At the PET-OMAD-S (machine-learned potential) level, NaGeP (space group P63mc) shows a V/N of 21 Å³/atom.
At the AM05 level, tetragonal Cu2GaRh (space group P4/mmm) shows a V/N of 12 Å³/atom.
Experimentally, YbAgSb (Pnma) has a volume of 24.57 Å³/atom (diffraction). At the DFT (r2SCAN) level, YbAgSb (space group F-43m) shows a V/N of 26 Å³/atom.
When LiMgO4V (Cmcm) is measured, the volume is 10.80 Å³/atom (293 K, diffraction). At the DFT (r2SCAN) level, orthorhombic LiMgO4V (space group Cmcm) shows a V/N of 11 Å³/atom.
At the DFT-LDA level, rhombohedral CoHfNiSi3 (space group R3m) (biaxially strained by +0.5% in the (0001) plane) shows a V/N of 14 Å³/atom.
At the SevenNet-l3i5 (machine-learned potential) level, cubic HgTa3 (space group Pm-3n) shows a V/N of 19 Å³/atom.
According to SOGGA, cubic Au4InLa (space group F-43m) has a V/N of 20 Å³/atom.
According to PET-OMat-S (machine-learned potential), Mn3Pt (space group Pm-3m) (+3% biaxial strain in the (110) plane) has a V/N of 14 Å³/atom.
At the r²SCAN+SOC level, orthorhombic PtV2 (space group Fmmm) shows a V/N of 14 Å³/atom.
At the DFT (r2SCAN) level, Lu2CrAuC (space group P4/mmm) (at 4 GPa) shows a V/N of 17 Å³/atom.
At the DFT (PBEsol) level, YRh3Sn2 (space group P6mm) shows a V/N of 19 Å³/atom.
At the SCAN+rVV10 level, tetragonal CaF4Sr (space group P4/mmm) shows a V/N of 15 Å³/atom.
According to PET-OMat-S (machine-learned potential), rhombohedral BeK2P2Rb2 (space group R3m) has a V/N of 35 Å³/atom.
At the PET-OMat-S (machine-learned potential) level, tetragonal Al3Rh2Ru (space group P4/mmm) shows a V/N of 14 Å³/atom.
According to PET-OMat-S (machine-learned potential), rhombohedral As2GaIn4P3 (space group R3m) has a V/N of 27 Å³/atom.
At the GFN1-xTB (tight binding) level, trigonal Pt2Se6Zr (space group P-3m1) (pressure: 8 GPa) shows a V/N of 19 Å³/atom.
At the r²SCAN+D4 level, γ-InSe (space group R3m) shows a V/N of 30 Å³/atom.
At the MEAM (force field) level, tetragonal NiPd4 (space group I4/mmm) shows a V/N of 14 Å³/atom.
According to r²SCAN+rVV10, monoclinic SSe2Sn2Te (space group Cm) has a V/N of 34 Å³/atom.
According to DFT (PBEsol), tetragonal Al3P5Sb2 (space group I-4m2) (pressure: 3 GPa) has a V/N of 22 Å³/atom.
Experiment gives unstrained BaS3 (P21212) a volume of 24.16 Å³/atom (diffraction). At the DFT (r2SCAN) level, orthorhombic BaS3 (space group Aea2) (uniaxially strained by -2.4% along [010]) shows a V/N of 29 Å³/atom.
According to HISS, W3Si2Ge4 (space group C2) has a V/N of 14 Å³/atom.
According to DFT-LDA, AlB3P2Bi2 (space group Cmm2) has a V/N of 17 Å³/atom.
According to DFT (r2SCAN), orthorhombic Mo2NbSi8W (space group Pmmm) has a V/N of 14 Å³/atom.